Computed values

## VNi3 (R-3m)
PET-OMat-S (machine-learned potential) results
atomic volume: 11.2 A^3/atom
experiment: VNi3 (I4/mmm): volume 11.14 Å³/atom (diffraction)

## W3Co2Al3 (P-62m), -1.2% biaxial strain in the (11-20) plane
r2SCAN+SOC results
atomic volume: 14.2 A^3/atom

## Pt2Si (I4/mmm), -2% uniaxial strain along [110]
DFT (PBEsol) results
atomic volume: 15.2 A^3/atom
experiment: unstrained Pt2Si (I4/mmm): volume 15.49 Å³/atom (diffraction)

## Ba2Si3O8 (P21), +1.5% biaxial strain in the (001) plane
PET-OMAD-S (machine-learned potential) results
atomic volume: 15.9 A^3/atom
experiment: unstrained Ba2Si3O8 (P21): volume 15.67 Å³/atom (diffraction)

## Ag3Ga (Pm-3m)
optPBE-vdW results
atomic volume: 17.8 A^3/atom

## Ir5Cu (P4/mmm)
SevenNet-l3i5 (machine-learned potential) results
atomic volume: 14.0 A^3/atom

## BaSiF (R-3m)
DFT (PBEsol) results
atomic volume: 22.5 A^3/atom

## C16H10O4S10 (P-1), at 2 GPa
rVV10 results
remark: doubtful: the cell isn't fully relaxed
atomic volume: 11.9 A^3/atom
experiment: C16H10O4S10 (P-1) at ambient pressure: volume 13.41 Å³/atom (110 K, diffraction)

## Mn3Fe9Co2Ni (Cm)
MACE-MPA-0 (machine-learned potential) results
atomic volume: 11.0 A^3/atom

## Co7RhNi2 (P3m1)
DFT (r2SCAN) results
atomic volume: 11.1 A^3/atom

## V2MoS8 (Cmm2), at 1.5 GPa
rev-vdW-DF2 results
atomic volume: 24.2 A^3/atom

## PtCuAl3 (I4mm)
DFT (PBEsol) results
atomic volume: 14.3 A^3/atom

## La8Sb3As2S3 (C2/m), -0.5% uniaxial strain along [001]
hybrid DFT (HSE06) results
atomic volume: 30.0 A^3/atom

## Ta3Ag (Pm-3n)
DFT (r2SCAN) results
atomic volume: 17.7 A^3/atom

## ThTeF2 (Pmmn)
DFT (r2SCAN) results
atomic volume: 19.5 A^3/atom

## W3VS2Se4Te2 (P3m1)
r2SCAN+D3(BJ) results
atomic volume: 20.9 A^3/atom

## Al7P2AsSb4 (R3m)
PET-MAD-S 1.6 (machine-learned potential) results
atomic volume: 25.8 A^3/atom

## FeCo3B4 (Pmm2)
DFT (LDA) results
atomic volume: 7.4 A^3/atom

## Mg2SnZnSe4 (C2/m)
PET-OMat-S+D3(BJ) (machine-learned potential) results
atomic volume: 21.4 A^3/atom

## ordered W0.75Mo0.25S2 (Imm2), -2% biaxial strain in the (010) plane
GFN1-xTB (tight binding) results
remark: doubtful: it relaxed to a cell whose proportions differ from the given one's by over 8%
atomic volume: 16.6 A^3/atom

## C6H6N2O2Te (P-1), at 0.5 GPa
rVV10 results
atomic volume: 11.0 A^3/atom

## C10H10Cl4N2Pt (C2/m), at 1.5 GPa
r2SCAN+rVV10+SOC results
atomic volume: 10.7 A^3/atom
experiment: C10H10Cl4N2Pt (C2/m) at ambient pressure: volume 11.74 Å³/atom (173 K, diffraction)

## BaHfSb2O8 (C2/m), -0.75% biaxial strain in the (001) plane
DFT (PBEsol) results
atomic volume: 16.7 A^3/atom

## RhNi3Al4 (P4/mmm)
rVV10 results
atomic volume: 12.7 A^3/atom

## La10Ag8ZnCu (I4/mmm)
DFT (r2SCAN) results
atomic volume: 27.3 A^3/atom

## Pb4GeTe5 (R-3m)
r2SCAN0 results
atomic volume: 32.8 A^3/atom

## Pt7Cu (Fm-3m), at 5 GPa
PET-OMAD-S (machine-learned potential) results
atomic volume: 14.3 A^3/atom
experiment: Pt7Cu (Fm-3m) at ambient pressure: volume 14.77 Å³/atom (diffraction)

## AgBi2F8 (C2/m)
DFT (PBEsol) results
atomic volume: 13.5 A^3/atom

## Pb2ZnHgTe4 (P2/m)
PET-OMAD-S (machine-learned potential) results
atomic volume: 28.8 A^3/atom

## Cs2Na2HfS4 (C222)
DFT (PBEsol) results
atomic volume: 33.1 A^3/atom

## Co5NiSe8 (F-43m)
DFT (PBEsol) results
atomic volume: 16.3 A^3/atom

## Cu2ZnSnS4 (I-42m), +1.5% uniaxial strain along [110]
DFT (r2SCAN) results
atomic volume: 19.9 A^3/atom
experiment: unstrained Cu2ZnSnS4 (I-4): volume 20.02 Å³/atom (293 K, diffraction)